* LiGeBiS3 [P3m1]: HSE06 volume per atom 21.2 Å^3/atom
* CH₄N₂Se [P4̄2₁m, No. 113], +2% biaxial strain in the (001) plane: DD-r2SCANH calculated electronic band gap 6.43 eV
* Hg6TeSe5 [P1]: HSE06 calculated smallest valence-to-conduction band gap at the same k-point 1.060 eV
* YSc₂AlN₄ [C2/m, No. 12]: PET-OMat-S (machine-learned potential) lowest zone-center optical phonon frequency (negative if imaginary) -72.02 1/cm
* Ti₂FePdSb₂ [I4̄2d, No. 122], at 5 GPa: HSE06 cell parameter a 5.945 Å, c-axis lattice parameter 11.73 Å, mass per unit volume 8.033 g/cm³, average nearest-neighbor distance 2.525 Å, minimum first-shell coordination distance d_min of Sb 2.519 Å, longest Sb bond length in the first coordination shell 3.160 Å
* Sn₅SiC₄ [Cm, No. 8], at 16 GPa: LDA calculated electronic band gap 0.00 eV
* MgZnSe₂ [P6̄m2, No. 187], +3% uniaxial strain along [0001]: r2SCAN lowest zone-center optical phonon frequency (negative if imaginary) -137.3 1/cm
* GaLuO₃ [R3m, No. 160]: PBEsol (remark: doubtful: the cell is unstable against strain in DFT) c11 69.04 GPa, c12 244.9 GPa, c13 81.53 GPa, c33 214.7 GPa, c44 22.80 GPa
* GeSi₅ [P2/c, No. 13], +3% biaxial strain in the (001) plane: r2SCAN volume per atom 21.3 Å^3/atom
* anti-NiAs-type NbN: PBEsol+DMFT calculated electronic band gap 0.00 eV; vs experiment: NbN (δ, cubic, Fm-3m): band gap = 0 eV (a metal, no gap)
* SnO2 [Fd-3m]: r2SCAN electron band mass 0.34 m₀; vs experiment: SnO2 (P42/mnm): electron mass = 0.3 m_e (density-of-states)
* NaHg2GaS4 [P1]: PBEsol reciprocal of the direction-averaged inverse hole effective mass 0.365 m₀, energy relative to the ordered I4̄2m structure 26.16 meV atom⁻¹
* MgHg₂SSe₂ [P3m1, No. 156]: PBEsol density of electronic states g(E) within roughly 0.2 eV on either side of the Fermi level 0.410 states/eV per atom
* GdLiS₂ [R3̄m, No. 166]: PBEsol maximum site-projected spin moment 6.774 Bohr magnetons
* CeSi [Pnma, No. 62], -1.6% uniaxial strain along [010]: PBEsol net magnetization 0.23 μ_B/atom; vs experiment: unstrained CeSi (orthorhombic FeB-type, Pnma): saturation moment per atom = 0.875 μB (single crystal)
* Sc₅FePd₄ [P4/mmm, No. 123]: PBEsol (remark: without LO-TO splitting) highest optical phonon frequency at Γ 311 1/cm